Calculated properties

r²SCAN gives the (111) surface of brannerite-type CuO6V2 (C2/m) (top layer O, then 2 O, from the bulk band edges) an ionization energy of 7.48 eV.
r²SCAN predicts that the (0001) surface of GaInO7Zn4 (P6_3/mmc) (top layer half a layer of GaO, then O, from the bulk band edges) has an ionization energy of 6.27 eV.
HSE06 gives the (101) surface of As2S2Se (P2_1/c) (top layer half a layer of As2S2, then AsSeS, from the bulk band edges) an ionization energy of 5.89 eV.
r²SCAN gives the (110) surface of chalcopyrite AlCuS2 (I-42d) (top layer AlCuS2, then AlCuS2, from the bulk band edges) an ionization energy of 5.60 eV.
r²SCAN gives the (100) surface of Al4O15Sr6Y2 (C2) (top layer Sr, then O, from the bulk band edges) an ionization energy of 2.94 eV.
HSE06 gives the (001) surface of monoclinic MnC2O4·2H2O (top layer 2 O, then CH2, from the bulk band edges) an ionization energy of 7.70 eV.
r²SCAN gives the (11-20) surface of Sm3MnAlS7 (P63) (ending in half a plane of S over S (out of SmS2), Sm, SmS (out of SmS2), half a plane of S and Sm, from the bulk band edges) (remark: 4f levels left out) an ionization energy of 5.94 eV.
r2SCAN+rVV10 gives the (101) surface of chalcopyrite AgGaTe2 (top layer Te, then Ga, from the bulk band edges) an ionization energy of 5.16 eV.
HSE06 gives the (001) surface of Ba2GeS10Sb4 (P4_2/mbc) (top layer 2 S, then Ba2Ge, from the bulk band edges) an ionization energy of 6.01 eV.
As measured, BaCuSeF (P4/nmm) has an ionisation energy of 5.17 eV (film, XPS/UPS). HSE06 predicts that the (101) surface of BaCuSeF (P4/nmm) (ending in Ba over CuF, from the bulk band edges) has an ionization energy of 2.69 eV.
HSE06 gives the (10-11) surface of AlGa3O6 (R-3) (top layer AlO, then O, from the bulk band edges) an ionization energy of 8.14 eV.
r2SCAN+rVV10 predicts that the (130) surface of InMgTe3Y (Cmcm) (top layer Mg, then In, from the bulk band edges) has an ionization energy of 4.58 eV.
HSE06 predicts that the (001) surface of GeO4Th (I4_1/a) (top layer 2 O, then ThGe, from the bulk band edges) has an ionization energy of 8.14 eV.
r2SCAN+U predicts that the (021) surface of Ba3MnO9Sb2 (C2/c) (top layer BaO, then half a layer of Mn and Ba2O6, from the bulk band edges) has an ionization energy of 3.37 eV.
HSE06 gives the (001) surface of Ag5F8In (C2/m) (top layer half a layer of Ag, then F, from the bulk band edges) an ionization energy of 7.50 eV.
HSE06 gives the (010) surface of AgBi3S5 (C2/m) (ending in AgBi3S5 over AgBi3S5, from the bulk band edges) an ionization energy of 5.21 eV.
HSE06 gives the (100) surface of half-Heusler PdSbSc (top layer ScSb, then Pd, from the bulk band edges) an ionization energy of 3.75 eV.
HSE06 gives the (100) surface of Ta9VO25 (I-4) (ending in half a plane of O over TaO2, from the bulk band edges) an ionization energy of 8.43 eV.
r2SCAN+rVV10 predicts that the (110) surface of AgGaSeTe (Cc) (top layer Ag, then Te, from the bulk band edges) has an ionization energy of 5.24 eV.
r²SCAN predicts that the (11-20) surface of CdGa4As4Se (R3m) (ending in CdGa4As4Se over CdGa4As4Se, from the bulk band edges) has an ionization energy of 5.19 eV.
HSE06 predicts that the (111) surface of SrGa2B2O7 (Cmcm) (ending in half a plane of O over GaB, O, half a plane of O and O, from the bulk band edges) has an ionization energy of 8.96 eV.
HSE06 predicts that the (100) surface of MgP4 (P21/c) (ending in half a plane of Mg over P, from the bulk band edges) has an ionization energy of 4.32 eV.
r²SCAN predicts that the (111) surface of Cu2GeS2Se2Zn (Fmm2) (top layer half a layer of Zn, then S, from the bulk band edges) has an ionization energy of 5.33 eV.
r²SCAN predicts that the (01-11) surface of CN2O2Yb2 (P-3m1) (top layer O, then N, from the bulk band edges) has an ionization energy of 5.62 eV.